DFT results

Calculations on the neutral point defect Va<sub>La</sub> in hexagonal La<sub>2</sub>O<sub>3</sub> (under +1.5% of biaxial strain in the (0001) plane, 30-atom cell, La-rich) with PBEsol yield a formation energy E<sub>f</sub> of 12.50 eV.

Calculations on the As1 Ga1 In1 N1 (11-20) surface (P3m1) (3.7 Å film) with RPBE+D3 yield a conduction band minimum below the vacuum level of 3.37 eV.

With PBEsol, we obtain for the Pb2 S1 Te1 (010) surface (C2/m) (11.0 Å film) an average distance from each atom to its closest neighbor of 2.891 Å, a vertical distance between the film's topmost and bottommost nuclei of 9.217 Å and a shortest interatomic contact of 2.779 Å.

With SevenNet-l3i5 (machine-learned potential), we obtain for the point defect Na<sub>Sr</sub> in O6 Sr2 Ta1 Ti1 (P4/mmm) (1 in 8) a substitutional energy of 1.30 eV.

With PBE, we obtain for MnP-type IrSi (Pnma) a mean density of states in a window of roughly ±0.2 eV centred on E<sub>F</sub> of 0.423 states/eV per atom.

With r²SCAN, we obtain for Cu3 Sn1 (P6<sub>3</sub>/mmc) a formation energy of 0.03 eV atom⁻¹. Experimentally, Cu3 Sn1 (phase not stated) has a formation enthalpy of -8 kcal/mol (298 K).

Calculations on the neutral point defect Va<sub>O</sub> in La2 O2 S1 (C2/m) (under +1.2% of biaxial strain in the (10-10) plane, 30-atom cell, from the pure elements) with r²SCAN (remark: doubtful: it includes the strain energy of another functional's geometry) yield a formation energy E<sub>f</sub> of 6.78 eV.

Calculations on the (0001) surface of corundum (Al<sub>2</sub>O<sub>3</sub>) (6.6 Å film) with PBEsol yield a calculated E<sub>g</sub>^dir of 4.920 eV. In experiments on bulk Al2O3 (sapphire, R-3c), the band gap is 8.86 eV (perpendicular orientation).

Calculations on the trigonal Li<sub>2</sub>ZrF<sub>6</sub> (10-10) surface (4.3 Å film) with LAK yield a conduction band minimum below the vacuum level of 1.71 eV.

Calculations on Na2Au2PbGe (Cm) with PBE yield an average volume per atom of 23.7 Å³/atom.

Calculations on the neutral point defect Va<sub>Ir</sub> in Ir1 O4 Ti1 (Cmmm) (24-atom cell) with PBEsol+U yield a mean density of states in a window of roughly ±0.4 eV centred on E<sub>F</sub> of 0.517 states/eV per atom.

With LDA, we obtain for the point defect Zn<sub>Cu</sub> in Al4 Cu1 Ru1 (I422) (1 in 4) a mean density of states in a window of roughly ±0.4 eV centred on E<sub>F</sub> of 0.488 states/eV per atom.

With r2SCAN+D3(BJ), we obtain for Mo3 Te8 V1 (Pm) a cell length a of 6.363 Å, a lattice parameter b of 3.506 Å, a c-axis lattice parameter of 13.42 Å, a mass density of 7.554 g/cm³, an average distance from each atom to its closest neighbor of 2.710 Å and an interaxial angle β in the conventional cell of 93.32 °.

Calculations on a free-standing 2D crystal of S3 Se1 Sn2 (Pmn2<sub>1</sub>) (2 layers) with LDA (remark: doubtful) yield an IP of 6.33 eV.

Calculations on hexagonal GeO<sub>2</sub> with PBE yield an average volume per atom of 14.4 Å³/atom. In the lab, it shows a volume of 13.53 Å³/atom (diffraction).

Calculations on a sheet of NbMoO4 with PBEsol yield a cell length a of 2.880 Å, an average distance from each atom to its closest neighbor of 2.029 Å, a z<sub>max</sub> − z<sub>min</sub> of the atomic positions of 2.378 Å, a Mo–neighbour distance averaged over the 6 closest atoms of 2.028 Å and a Nb–neighbour distance averaged over the 6 closest atoms of 2.056 Å.